{"formula": "Nb7Mn", "sg": "I4/mmm", "xc": "PET-OMat-S (machine-learned potential)", "Voigt–Reuss–Hill shear modulus [GPa]": 15.82, "polycrystalline Young's modulus (Hill) [GPa]": 46.11, "elastic stiffness c11 [GPa]": 199.1, "elastic stiffness c12 [GPa]": 190.1, "elastic stiffness c13 [GPa]": 145.9, "elastic stiffness c33 [GPa]": 243.5}
{"formula": "KBaP", "sg": "F-43m", "case": "(110) biaxial strain, ε = +2.4%", "xc": "DD-r2SCANH", "calculated bandgap energy [eV]": 2.08}
{"formula": "Y3Sc3B2N8", "sg": "R3m", "xc": "GGA-PBEsol", "mean density of states in a window of roughly ±0.4 eV centred on E_F [states/eV per atom]": 0.041}
{"formula": "Pb3SSe2", "sg": "P-3m1", "case": "(0001) biaxial strain, ε = +1.5%", "xc": "r²SCAN", "lattice constant a [angstrom]": 4.386, "unit-cell parameter c [angstrom]": 10.41, "ρ_calc [g/cm3]": 7.769, "avg. NN distance r_NN [angstrom]": 3.058, "d_min(S–first shell) [angstrom]": 3.021, "largest S–ligand distance in the first coordination shell [angstrom]": 3.021}
{"formula": "AlBi2Se4", "sg": "R-3m", "case": "same cell size and shape as InBi2Se4", "xc": "r2SCAN+rVV10", "mean density of states in a window of roughly ±0.2 eV centred on E_F [states/eV per atom]": 0.537, "Voigt–Reuss–Hill shear modulus [GPa]": 11.62, "polycrystalline Young's modulus (Hill) [GPa]": 29.02, "elastic stiffness c11 [GPa]": 44.32, "elastic stiffness c12 [GPa]": 17.40, "elastic stiffness c13 [GPa]": 10.14}
{"formula": "Na3TaF8 (sodium octafluorotantalate)", "sg": "C2/c", "case": "external pressure of 2 GPa", "xc": "r²SCAN", "lattice constant a [angstrom]": 11.32, "unit cell dimension b [angstrom]": 5.250, "unit-cell parameter c [angstrom]": 10.88, "ρ_calc [g/cm3]": 4.772, "avg. NN distance r_NN [angstrom]": 2.059, "d_min(Ta–first shell) [angstrom]": 1.985, "experiment": "Na3TaF8 (C2/c): a = 11.52, b = 5.38, c = 11.21 Å (X-ray diffraction, on the paper's own axes)"}
{"formula": "Na2NbVS4", "sg": "P-6m2", "xc": "LDA", "calculated smallest valence-to-conduction band gap at the same k-point [eV]": 0.539}
{"formula": "CH3N3O2S", "sg": "P-1", "case": "+3% uniaxial strain along [001]", "xc": "PET-OMAD-S+D3(BJ) (machine-learned potential)", "elastic strain energy [meV per atom]": 0.176, "uniaxial stress (tension positive) [GPa]": 0.191}
{"formula": "Ta4ReTe10", "sg": "Cm", "case": "under biaxial strain of +2% in the (001) plane, other dimensions fixed", "xc": "LDA", "mean density of states in a window of roughly ±0.4 eV centred on E_F [states/eV per atom]": 0.542}
{"formula": "VTi2Si3C6", "sg": "P3m1", "case": "uniaxially strained by -2% along [11-20]", "xc": "MACE-MPA-0 (machine-learned potential)", "elastic strain energy [meV per atom]": 3.252, "uniaxial stress (tension positive) [GPa]": -4.543}
{"formula": "Ru3Cu2", "sg": "R-3m", "xc": "HSE12", "calculated bandgap energy [eV]": 0.00}
{"formula": "NaCa4Ta3O12", "sg": "Im-3m", "xc": "HSE", "calculated smallest valence-to-conduction band gap at the same k-point [eV]": 4.704}
{"formula": "CrCd3Te4", "sg": "P-43m", "xc": "MACE-MPA-0 (machine-learned potential)", "formation energy from the elements [eV per atom]": -0.29}
{"formula": "Mg4PdAg2", "sg": "R-3m", "xc": "r²SCAN", "ρ_calc [g/cm3]": 5.204, "avg. NN distance r_NN [angstrom]": 2.769, "lattice constant a [angstrom]": 4.566, "unit-cell parameter c [angstrom]": 22.23, "average nearest-neighbor distance at the 11-coordinate Ag site [angstrom]": 2.898}
{"formula": "C17H15NO4", "sg": "P1", "xc": "PET-OMat-S+D3(BJ) (machine-learned potential)", "atomic volume [Å³ per atom]": 9.2, "experiment": "volume 10.02 Å³/atom (293 K, diffraction)"}
{"formula": "Cd5Zn2Se3Te4", "sg": "R3m", "case": "+1.12% shear strain between [1-100] and [11-20]", "xc": "GGA-PBEsol", "elastic strain energy [meV per atom]": 0.227, "τ [GPa]": 0.215}
{"formula": "NbNi2Ag3Al2", "sg": "P3m1", "xc": "MS-B86bl", "mean density of states in a window of roughly ±0.2 eV centred on E_F [states/eV per atom]": 0.506}
{"formula": "Ag9Cu3Sn4", "sg": "Pm", "case": "(010) biaxial strain, ε = -1.5%", "xc": "GGA-PBEsol", "calculated bandgap energy [eV]": 0.00}
{"formula": "PdCoPt4", "sg": "Pmmm", "xc": "EAM (force field)", "atomic volume [Å³ per atom]": 14.2}
{"formula": "CaZnPH", "sg": "P63mc", "xc": "RPA@r2SCAN", "remark": "doubtful: it includes the strain energy of another functional's geometry", "formation energy from the elements [eV per atom]": -0.78}
{"formula": "Cu2AsCl", "sg": "P3m1", "case": "external pressure of 4.5 GPa", "xc": "r2SCAN+D3(BJ)", "calculated bandgap energy [eV]": 0.00}
{"formula": "CaTiF6 (calcium hexafluorotitanate)", "sg": "R-3", "xc": "GGA-PBEsol", "atomic volume [Å³ per atom]": 17.1, "experiment": "CaTiF6 (R-3m): volume 16.99 Å³/atom (diffraction)"}
{"formula": "ordered AlP0.875As0.125", "sg": "Fmm2", "xc": "r²SCAN", "longitudinal sound velocity v_l (polycrystalline) [km/s]": 7.881, "shear sound speed (polycrystalline) [km/s]": 4.496, "Debye temperature from elastic wave velocities [K]": 541.2}
{"formula": "ordered Cd0.4Hg0.6Se", "sg": "I-4m2", "xc": "HSE", "calculated smallest valence-to-conduction band gap at the same k-point [eV]": 0.416}